Calculated properties

Compound; Space group; Case; lab value; Method; Remark; Result
TiPtS3Se; -; sheet, on the lattice of SnPtS3Se; -; r2SCAN; -; theoretical band gap 0.93 eV
ordered ZrS0.5Se0.5Te; P3m1, No. 156; +6.75% shear deformation between [11-20] and [1-100]; -; PBE+D3(BJ); -; theoretical band gap 0.00 eV
wurtzite AlP; P63mc; -3.6% biaxial strain in the (11-20) plane; -; LAK; -; mean atomic volume 19.8 Å3/atom
NaHP2O6; R32, No. 155; -; -; PBE+D3(BJ); -; theoretical band gap 1.78 eV
HfSiO4; C2, No. 5; -; HfSiO4 (hafnon (zircon structure), I41/amd): formation enthalpy -2050.6 kJ/mol (298 K, drop solution calorimetry); LDA; doubtful: it includes the strain energy of another functional's geometry; E_form -3.17 eV per atom
Al2Ga2N3As; P3m1, No. 156; +2% uniaxial deformation along [11-20]; -; CHGNet 0.3.0 (machine-learned potential); doubtful: it relaxed to a cell whose proportions differ from the given one's by over 8%; mean atomic volume 13.6 Å3/atom
V4SrNa2O12; P4/nbm, No. 125; +1.5% uniaxial deformation along [110]; unstrained V4SrNa2O12 (P4/nbm): volume 14.77 Å³/atom (diffraction); MACE-MPA-0 (machine-learned potential); -; mean atomic volume 15.8 Å3/atom
TiSnSr2O6; Pmm2, No. 25; -; -; r2SCAN; -; mean atomic volume 12.7 Å3/atom
Ag2MnO3; Cmc21; -; -; PBE+U; -; mean atomic volume 14.9 Å3/atom
tetragonal ZrO2; -; +1% uniaxial deformation along [001]; ZrO2 (tetragonal, P42/nmc): smallest direct gap 5.87 eV (film, nanostructure, 5 nm layers in Al2O3 nanolaminate, Al2O3 absorption subtracted, optical transmission and reflection); GW (G₀W₀@LDA); -; theoretical Eg^dir 5.881 eV
ordered W0.5Mo0.5S2; -; nanosheet, uniaxial strain εyy = +3%, y in-plane and ⊥ shortest lattice vector; -; LDA; -; valence band maximum below the vacuum level 6.07 eV
rutile-type CoF2; -; biaxially strained by -4.5% in the (001) plane; unstrained CoF2 (P42/mnm): volume 11.68 Å³/atom (diffraction); PET-OMat-S (machine-learned potential); -; mean atomic volume 11.5 Å3/atom
TaNb2V2N5; R3m; at 6 GPa; -; PBE; -; dilatation ΔV/V -1.853 %
Co4RuSi10; C2/m, No. 12; at 8 GPa; -; WC; -; mean atomic volume 12.5 Å3/atom
NbWSe2Te2; P3m1; -3% biaxial strain in the (0001) plane; -; optB88-vdW; -; "electronic density of states near the Fermi level (within about 0.2 eV) 0.602 states/eV per atom; elastic strain energy 24.09 meV atom⁻¹; ⟨σ∥⟩ (tension positive) -5.338 GPa"
CdHg2S3; C222; -; -; MACE-MPA-0 (machine-learned potential); -; E_form -0.30 eV per atom
WGeSi; C2/m, No. 12; -; -; MACE-MPA-0 (machine-learned potential); without LO-TO splitting; top zone-centre optical mode 366 cm-1
LuLa5O9; P3m1, No. 156; -; -; PBE0@PBE; -; theoretical band gap 6.55 eV
MoSe2; -; nanosheet; -; vdW-DF2; -; frequency of the lowest Γ-point optical mode (negative values denote imaginary frequencies) 145.4 cm-1
ZrSnGe2Si2N8; Pm, No. 6; biaxially strained by -1.5% in the (010) plane; -; PBE; -; "cell parameter a 8.144 Å; b 3.168 Å; cell parameter along the c axis 8.181 Å; theoretical density 4.738 g/cc; mean NN distance 1.820 Å; shortest Sn–neighbor distance in the first coordination shell 1.992 Å"
Pt2VSe4Te2; P-3m1, No. 164; biaxially strained by -1% in the (0001) plane; -; PBE+D3(BJ); -; "electronic density of states near the Fermi level (within about 0.2 eV) 0.493 states/eV per atom; spin polarisation of the electronic states near the Fermi level 68.01 %; largest atomic spin magnetic moment 1.618 Bohr magnetons; elastic strain energy 1.864 meV atom⁻¹; ⟨σ∥⟩ (tension positive) -1.354 GPa"
BaB2ZrO6; R-3, No. 148; biaxially strained by -3% in the (0001) plane; -; HSE06@PBE; -; theoretical Eg^dir 6.782 eV
1T-SnSSe; -; biaxially strained by +1.5% in the (0001) plane; -; PBE+D3(BJ); -; "cell parameter a 3.810 Å; cell parameter along the c axis 5.814 Å; theoretical density 5.219 g/cc; mean NN distance 2.659 Å; shortest Se–neighbor distance in the first coordination shell 2.714 Å; longest Se–X distance (X = first-shell neighbor) 2.714 Å"
Hf2CSi; R-3m, No. 166; biaxially strained by +2% in the (0001) plane; -; PBE; -; lattice strain Δd/d0 of the (0001) planes -1.915 %
BSb; -; nanosheet; -; HSE06; -; theoretical band gap 0.55 eV
cubic SrTiO3; Pm-3m; +0.75% shear strain between [110] and [001]; -; CHGNet 0.3.0 (machine-learned potential); -; frequency of the lowest Γ-point optical mode (negative values denote imaginary frequencies) -69.68 cm-1
CoO; P4_2/mmc, No. 131; -; CoO (Fm-3m): volume 9.65 Å³/atom (diffraction); MACE-MPA-0 (machine-learned potential); -; mean atomic volume 11.5 Å3/atom
Na6Li2CrO6; R-3; -; -; PBE+U; -; "cell parameter a 6.182 Å; cell parameter along the c axis 16.04 Å"
beta-NiZn; Pm-3m; -; volume 12.30 Å³/atom (diffraction); LDA; -; mean atomic volume 11.0 Å3/atom
ε-FeSi; -; -; -; PET-OMat-S (machine-learned potential); -; mean atomic volume 11.0 Å3/atom
LuTaN2F2; P-4m2; -; -; PBE; -; E_form -2.28 eV per atom
AlMoTaTi; F-43m, No. 216; -; -; PBE; -; E_form -0.22 eV per atom